crystal & space group & case & experiment & method & remark & result \\
\hline
AgAlTe$_{3}$ & Pnma, no. 62 & - & - & DFT (r2SCAN) & - & net moment 0.00 μB/atom \\
δ′-NTi$_{2}$ & - & - & volume = 12.58 Å³/atom (diffraction) & DFT (r2SCAN) & - & volume 12.6 Å³/atom \\
InSiAs & Imm2 & - & - & r²SCAN+rVV10 & - & shear modulus 38 GPa; Young's modulus 95 GPa \\
LaTi(BO3)2 & P21/m & temperature: 300 & - & Boltzmann equation in r²SCAN+U & without scattering by spins & mean lattice thermal conductivity at 300 K by the Boltzmann equation in r2SCAN+U 3.52 W/(m K); lattice thermal conductivity in its worst direction at 300 K by the Boltzmann equation in r2SCAN+U 3.33 W/(m K); ratio of the best direction's lattice thermal conductivity to the worst's at 300 K by the Boltzmann equation in r2SCAN+U 1.14 \\
NdMnB4 & Pbam & (210) surface & - & DFT (r2SCAN) & - & surface energy 2.52 J/m2 \\
In2Sb2B3N3Te6 & P3 & - & - & rev-vdW-DF2 & - & energy of formation -0.58 eV/atom \\
AuBi$_{2}$Hf$_{5}$ & Pnma, no. 62 & - & - & r²SCAN+rVV10 & - & volume 22.0 Å³/atom \\
Sb$_{2}$Se$_{3}$ & P-3m1, no. 164 & temperature: 300 & - & Boltzmann equation in r²SCAN+rVV10 & - & mean width of the phonons, as a share of their frequency, in r2SCAN with dispersion forces at 300 K 13.5 % \\
orthorhombic I O$_{2}$Ti & - & - & density = 4.14 g/cm³ (brookite, printed as specific gravity) & r²SCAN+U & - & density 4.76 g/cm³; energy above competing phases 88 meV/atom \\
WBO3 & R-3c & temperature: 300 & - & r²SCAN+U & - & share of the heat-carrying phonons' scattering that is by four-phonon collisions at 300 K by the Boltzmann equation in r2SCAN+U 3.0 %; free path beyond which half of the heat is carried at 300 K by the Boltzmann equation in r2SCAN+U 94.0 nm \\
F$_{5}$GaHg & C2/c, no. 15 & - & - & DFT (r2SCAN) & - & density 6.23 g/cm³; energy above competing phases 28 meV/atom; cohesive energy 3.42 eV/atom \\
OSSi (001) & P2$_{1}$2$_{1}$2$_{1}$, no. 19 & - & - & r²SCAN+D4 & - & surface energy 1.10 J/m2 \\
CsCuPSe$_{2}$Te & P2$_{1}$/c, no. 14 & - & - & DFT (r2SCAN) & - & shear modulus 5 GPa; Young's modulus 14 GPa \\
RuSb$_{2}$Te & P2$_{1}$/c, no. 14 & - & - & DFT (r2SCAN) & - & energy of formation -0.32 eV/atom \\
N$_{4}$NbTa$_{3}$ & P-6m2, no. 187 & - & - & DFT (r2SCAN) & - & density 13.30 g/cm³; energy above competing phases 20 meV/atom; cohesive energy 7.52 eV/atom; states at Fermi level 0.03 per eV per atom \\
Bi2MgO6 & P42/mnm & temperature: 300, grain: 50 & - & DFT (r2SCAN) & - & lattice thermal conductivity along c at 300 K by the Boltzmann equation in r2SCAN 13.62 W/(m K); share of the lattice thermal conductivity in r2SCAN at 300 K that is left in grains of 50 nm 43 % \\